LiNbO3-type TiMgO3 (R3c), uniaxial strain ∥ [0001]: -0.5% by DFT (PBEsol) => calculated minimum vertical band gap 3.600 eV [expt.: unstrained TiMgO3 (geikielite, R-3): band gap = 3.7 eV]
rhombohedral H4SnNI3 (R3) by HSE06 hybrid DFT => calculated minimum vertical band gap 2.498 eV
monoclinic ordered Ba0.2Ca0.8Te (C2/m), -1.5% (001) biaxial strain by HSE06 hybrid DFT => calculated minimum vertical band gap 2.704 eV
triclinic CsHHfF6 (P1), with the lattice vectors of TlHHfF6 by WC => calculated minimum vertical band gap 7.395 eV
In3PAs2 (Imm2) by mBJ => calculated minimum vertical band gap 0.848 eV [expt.: In3PAs2 (alloy, F-43m): band gap = 0.7 eV (0 K, transmission edge and photoluminescence)]
palmierite-type Nb2Ba3O8 (R-3m) by HSE06 hybrid DFT => calculated minimum vertical band gap 6.232 eV
monoclinic AlBiO3 (Cm) by DFT (PBEsol) => calculated minimum vertical band gap 2.554 eV
rhombohedral Al2CO (R-3m), +2.25% (10-10) biaxial strain by evGW0@PBEsol => calculated minimum vertical band gap 1.660 eV